DFT results

## TiNiSi4 (R-3m)
LAK results
remark: doubtful: it includes the strain energy of another functional's geometry
formation enthalpy: -0.20 eV atom⁻¹

## Pb2TiHfO6 (P4/mmm)
DFT-PBEsol results
remark: doubtful: it includes the strain energy of another functional's geometry
formation enthalpy: -2.49 eV atom⁻¹

## ZnSnN2 (P-6m2)
MACE-MPA-0 (machine-learned potential) results
remark: doubtful: it includes the strain energy of another functional's geometry
formation enthalpy: 0.68 eV atom⁻¹

## Hf3SSe5 (P3m1)
DFT (LDA) results
remark: doubtful: it includes the strain energy of another functional's geometry
formation enthalpy: -1.40 eV atom⁻¹

## Nb3MoO8 (Cmmm)
DFT-r2SCAN results
formation enthalpy: -2.65 eV atom⁻¹

## Sn3S2Te (I4/mmm)
MACE-MPA-0 (machine-learned potential) results
formation enthalpy: -0.33 eV atom⁻¹

## CdSbSnBr (Pmmn)
RPBE results
remark: doubtful: it includes the strain energy of another functional's geometry
formation enthalpy: -0.18 eV atom⁻¹

## YInN2 (I4/mmm)
SevenNet-0 (machine-learned potential) results
formation enthalpy: -0.76 eV atom⁻¹

## In2GaSb3 (Imm2)
PBE+D3(BJ) results
formation enthalpy: -0.08 eV atom⁻¹

## WZrS4 (P1)
MS2 results
remark: doubtful: it includes the strain energy of another functional's geometry
formation enthalpy: -0.62 eV atom⁻¹

## Rb2Pd3S4 (Fddd)
rev-vdW-DF2 results
formation enthalpy: -0.81 eV atom⁻¹

## columbite MgNb2O6
revPBE results
remark: doubtful: it includes the strain energy of another functional's geometry
formation enthalpy: -2.60 eV atom⁻¹
expt.: formation enthalpy = -2576 kJ/mol (powder, DSC heat of reaction of MgO with Nb2O5)

## PbGaSnH (P3m1)
DFT (LDA) results
formation enthalpy: 0.12 eV atom⁻¹

## GaSb3STe5 (R3m)
DFT (LDA) results
formation enthalpy: -0.16 eV atom⁻¹

## W9Zr (P-6m2)
DFT-PBEsol results
formation enthalpy: 0.52 eV atom⁻¹

## BaGe (P6_3/mmc), started as wurtzite
PET-OMAD-S (machine-learned potential) results
formation enthalpy: 0.21 eV atom⁻¹

## Fe5Co4Pt (P4/mmm)
DFT-r2SCAN results
remark: doubtful: it includes the strain energy of another functional's geometry
formation enthalpy: -0.21 eV atom⁻¹

## Ta2C3 (Pnma)
DFT-PBEsol results
formation enthalpy: -0.15 eV atom⁻¹

## Cu2TiWO6 (R-3)
DFT-PBEsol results
formation enthalpy: -1.82 eV atom⁻¹

## Zn2InAl3 (Fmm2)
MACE-MPA-0 (machine-learned potential) results
formation enthalpy: 0.11 eV atom⁻¹

## TaPBr (P-6m2)
DFT (LDA) results
formation enthalpy: -0.50 eV atom⁻¹

## AlB3N4 (Pmm2)
PET-MAD-S 1.6 (machine-learned potential) results
remark: doubtful: it includes the strain energy of another functional's geometry
formation enthalpy: -0.98 eV atom⁻¹

## KHgCl3 (Pm-3m)
optB88-vdW results
formation enthalpy: -1.45 eV atom⁻¹
expt.: KHgCl3 (phase not stated): formation enthalpy = -671.1 kJ/mol

## CdCo3O4 (P3m1)
DFT-r2SCAN results
remark: doubtful: it includes the strain energy of another functional's geometry
formation enthalpy: -1.08 eV atom⁻¹

## LuNbO4 (P-4m2)
LAK results
formation enthalpy: -3.22 eV atom⁻¹

## Si5CGe4 (Imm2)
DFT (LDA) results
formation enthalpy: 0.15 eV atom⁻¹

## D022 TiAl3 (I4/mmm)
DFT-PBEsol results
formation enthalpy: -0.41 eV atom⁻¹
expt.: formation enthalpy = -142.3 kJ/mol (γ)

## SnReS2Se2 (P3m1)
rev-vdW-DF2 results
formation enthalpy: -0.14 eV atom⁻¹

## TmFe2Co4Sn6 (Immm)
DFT-PBE results
formation enthalpy: -0.11 eV atom⁻¹

## orthorhombic MgGeN2 (Pna2_1)
DFT-PBE results
remark: doubtful: it includes the strain energy of another functional's geometry
formation enthalpy: -0.54 eV atom⁻¹

## HfW2MoN4 (P-3m1)
PET-MAD-S 1.6 (machine-learned potential) results
formation enthalpy: -0.62 eV atom⁻¹

## ZnSn3O4 (Pmm2)
DFT-r2SCAN results
remark: doubtful: it includes the strain energy of another functional's geometry
formation enthalpy: -1.31 eV atom⁻¹